DFT results

r²SCAN+rVV10 run on hexagonal V₂Mn₃As₃ (vanadium manganese arsenide) (P6₃/mcm), (0001) surface finished: work function = 3.97 eV
r²SCAN run on 4H-Au (P63/mmc) finished: volume = 17.6 Å^3/atom [experimental value: Au (Fm-3m): volume 16.88 Å³/atom (293 K, diffraction)]
r²SCAN run on HfTiNbC3 (Imm2) finished: total magnetic moment per atom = 0.00 μB per atom
r²SCAN run on C15 lanthanum dialuminide finished: mass per unit volume = 4.76 g/cc, formation energy with respect to competing phases = -66 meV atom⁻¹, cohesion energy = 4.25 eV atom⁻¹, N(EF) = 0.62 per eV per atom [experimental value: density 4.74 g/cm³ (X-ray density)]
G0W0 from r²SCAN, with spin-orbit coupling where it matters, at 300 K run on rhombohedral Y₃O₄HSe (R3̄m), start: r²SCAN, carriers: holes finished: valence-band density of states mass from G₀W₀ = 1.00 m₀
r²SCAN+rVV10 run on orthorhombic NiCu₂ZnSb₂ (nickel copper zinc antimonide) (I2₁2₁2₁) finished: bulk modulus = 109 GPa
r²SCAN run on trigonal AlSi₃C₃N (P3m1) finished: mass per unit volume = 3.23 g/cc, formation energy with respect to competing phases = 34 meV atom⁻¹, cohesion energy = 6.25 eV atom⁻¹
r²SCAN run on orthorhombic Zr₂GeSeS₄ (Pnma) finished: calculated band gap Eg = 0.57 eV
r²SCAN run on orthorhombic Sc₅As₄Se (Immm) finished: elongation of the Wulff polyhedron = 1, degree of flatness of the equilibrium particle shape = 1.01, average surface energy of the equilibrium crystal shape = 0.70 J/m2, E_form (5 nm NP) = -1.549 eV atom⁻¹, sphericity of the Wulff shape = 0.81
DD-r²SCANH with spin-orbit coupling run on HgPdO2 (C2/m) finished: calculated band gap Eg = 1.58 eV
DD-r²SCANH with spin-orbit coupling run on triclinic NbIrTi₆Sr₁₆O₃₂ (P1̄) finished: calculated band gap Eg = 2.40 eV
r²SCAN run on TlBiS2 (P63/mmc), (0001) surface (remark: may be polar) finished: surface energy σ = 0.68 J/m2
r²SCAN run on tetragonal KMn₂N₂ (potassium manganese nitride) (I4/mmm) finished: heat of formation = -0.44 eV atom⁻¹
r²SCAN run on tetragonal Sc₂MgCu₂ intermetallic (P4/mbm), (2 1 1) surface finished: surface energy σ = 1.35 J/m2
r²SCAN+rVV10 run on orthorhombic cadmium hydroxide fluoride (Pnma) finished: calculated minimum direct energy gap = 2.48 eV
r²SCAN run on tetragonal LaOF (P4/nmm) finished: G = 52 GPa, Young modulus = 135 GPa
RPBE run on tetragonal Rh₄CuIn₅ intermetallic (P4/m), (2 1 0) surface finished: ΔE_H (RPBE) = -0.21 eV
r²SCAN run on rhombohedral CaCu₃Pt₃O₈ (calcium copper platinum oxide) (R3) finished: mass per unit volume = 9.07 g/cc, formation energy with respect to competing phases = 72 meV atom⁻¹, cohesion energy = 4.56 eV atom⁻¹, N(EF) = 0.31 per eV per atom
r²SCANh run on monoclinic Cu₂₄As₇S₃₂At (Cm) finished: total magnetic moment per atom = 0.00 μB per atom
r²SCAN run on Ta2OsIr4Pd (P4/mmm), (111) surface finished: work function = 4.68 eV
r²SCAN+rVV10 run on hexagonal KNbW₆S₁₄ (potassium niobium tungsten sulfide) (P6̄) finished: total magnetic moment per atom = 0.00 μB per atom
HSE run on tetragonal Pb₂TiO₄ (lead titanium oxide) (P4₂/mbc) finished: calculated minimum direct energy gap = 2.80 eV, calculated Eg^SOC = 2.58 eV
r²SCAN run on C15 HfW2 (Fd-3m) finished: bulk modulus = 231 GPa
r²SCAN run on ZrNi4Sn (F-43m) finished: total magnetic moment per atom = 0.11 μB per atom
r²SCAN run on tetragonal BaIrSi (barium iridium silicide) (P4/nmm) finished: mass per unit volume = 7.00 g/cc, formation energy with respect to competing phases = -33 meV atom⁻¹, cohesion energy = 5.45 eV atom⁻¹, N(EF) = 0.45 per eV per atom
r²SCAN+rVV10 run on tetragonal Mg₃₄SiTe₃₆(1 1 2) surface (P4̄m2) finished: surface energy σ = 0.54 J/m2
r²SCAN run on rhombohedral BaNbF₆ (barium niobium fluoride) (R3̄) (remark: the magnetic order is undecided) finished: maximum magnetic moment on an individual atom = 0.48 μ_B, net magnetization = 0.10 T, energy by which FM order is favored over the best competing order = 0.0 meV per magnetic atom
r²SCAN+rVV10 run on KInTe2 (I4/mcm) finished: bulk modulus = 22 GPa
r²SCAN run on triclinic RbV₇O₁₆ (rubidium vanadium oxide) (P1) finished: heat of formation = -2.53 eV atom⁻¹
r²SCAN run on orthorhombic BaMgCdTe₃ (barium magnesium cadmium telluride) (Cmcm), neutral Ba-site vacancy, barium chemical potential at its upper limit finished: formation energy = 5.23 eV
r²SCAN run on TaGaSn (P4/nmm), (001) surface finished: surface energy σ = 0.59 J/m2
r²SCAN run on YPt4B (P6/mmm), (10-11) surface finished: work function = 4.48 eV